Computed values

- B2 RuTa: GGA-PBEsol volume per atom 15.5 Å^3/atom; vs expt.: volume = 16.19 Å³/atom (diffraction)
- CsCl-type RbCl, +3% (111) biaxial strain: SevenNet-0+D3(BJ) (machine-learned potential) volume per atom 31.4 Å^3/atom; vs expt.: unstrained RbCl (Fm-3m): volume = 35.63 Å³/atom (diffraction)
- HoMnGe (Pnma): GGA-PBE volume per atom 19.1 Å^3/atom; vs expt.: volume = 19.36 Å³/atom (diffraction)
- InGa2AlSb4 (R3m, No. 160), -3% (0001) biaxial strain: PET-MAD-S 1.6 (machine-learned potential) volume per atom 29.2 Å^3/atom
- LaTaP2Cl2 (R-3m, No. 166), under an applied pressure of 6 GPa: PET-MAD-S 1.6 (machine-learned potential) volume per atom 21.0 Å^3/atom
- MnCuB8 (C2/m, No. 12), under an applied pressure of 3 GPa: GGA-PBEsol volume per atom 7.6 Å^3/atom
- ZrSi2O6 (C222, No. 21): CHGNet 0.3.0 (machine-learned potential) volume per atom 17.6 Å^3/atom
- GeSi3 (P3m1), +3% biaxial strain in the (0001) plane: GGA-PBE volume per atom 22.4 Å^3/atom